HfMnSb in P4/nmm (on the lattice of TiMnSb) was studied in N12, where its density of states within about 0.2 eV of the Fermi level equals 0.727 states/eV per atom. Within DFT-r2SCAN, SnCu5 in No. 155 is found to have a density of 9.166 g/cm³, a mean distance to the nearest neighbour of 2.606 Å, a lattice constant a of 4.598 Å, a lattice constant c of 12.95 Å and a mean distance from the Cu site to its 12 nearest neighbours of 2.650 Å. Within PET-OMat-S (machine-learned potential), SnPbTe2 in No. 123 is found to have a bulk modulus of 38 GPa. monoclinic NbTe2 was studied in DFT-r2SCAN, where its lattice constant a equals 15.06 Å, its lattice constant b equals 3.694 Å, its lattice constant c equals 9.606 Å, its density equals 6.987 g/cm³, its mean distance to the nearest neighbour equals 2.750 Å and its β of the conventional cell equals 111.7 °. Measurements on it find a = 19.39, b = 3.642, c = 9.375 Å (distorted 1T (1T') monoclinic, 300 K, X-ray diffraction, on the paper's own axes) and a density of 7.37 g/cm³ (monoclinic, distorted octahedral). Au4Hf in No. 87 was studied in DFT-r2SCAN, where its energy of formation equals -0.42 eV/atom. Zr4Te5S in No. 12 was studied in DFT-r2SCAN, where its lattice constant a equals 17.54 Å, its lattice constant b equals 3.906 Å, its lattice constant c equals 8.013 Å, its density equals 6.409 g/cm³, its mean distance to the nearest neighbour equals 2.731 Å and its β of the conventional cell equals 102.4 °. Within PET-OMat-S+D3(BJ) (machine-learned potential), Ga2TeSe in No. 186 (ε_biax = -1.6% in the (0001) plane) (remark: without LO-TO splitting) is found to have a top optical phonon of 292 cm-1. TiGaCr3Se8 in No. 160 (120° magnetic order) was studied in DFT (LDA), where its largest spin moment on one atom equals 2.479 μB and its energy relative to the parallel start equals 23.37 meV per Cr atom. Pb4SSeTe2 in No. 99 was studied in GFN1-xTB (tight binding), where its energy relative to the P4/mmm order equals -43.63 meV/atom. Ca4Zn2N2BiSb in No. 123 (ordering with P4/mmm symmetry, 0% of pairs unlike) was studied in DFT-HSE06, where its density of states within about 0.4 eV of the Fermi level equals 0.076 states/eV per atom. Within DFT-r2SCAN, Ti3Zr2Ge4 in No. 14 (ε_biax = +1.6% in the (001) plane) is found to have a density of states within about 0.4 eV of the Fermi level of 0.590 states/eV per atom, an energy relative to the unstrained cell of 7.767 meV/atom and a mean in-plane stress, positive in tension of 4.582 GPa. Within DFT (LDA), NiCo5Fe2 in No. 139 (remark: without LO-TO splitting) is found to have a top optical phonon of 309 cm-1. La2CoPtGa4Al8 in I4/mmm was studied in PET-OMat-S (machine-learned potential), where its shear modulus (Hill average) equals 49.38 GPa, its Young's modulus (Hill average) equals 123.8 GPa, its elastic constant C11 equals 146.3 GPa, its elastic constant C12 equals 51.54 GPa, its elastic constant C13 equals 57.86 GPa and its elastic constant C33 equals 127.5 GPa. Au5AlP in No. 123 was studied in OFR2, where its calculated band gap equals 0.00 eV. Co5RuW2 in No. 38 (under uniaxial strain of +3% in the [010] direction, other dimensions fixed) was studied in PET-OMat-S (machine-learned potential), where its energy relative to the unstrained cell equals 13.81 meV/atom and its uniaxial stress, positive in tension equals 11.74 GPa. Within DFT-PBEsol, AlZnCo2Rh2Ti2 in No. 99 is found to have a net moment of 0.10 μB/atom.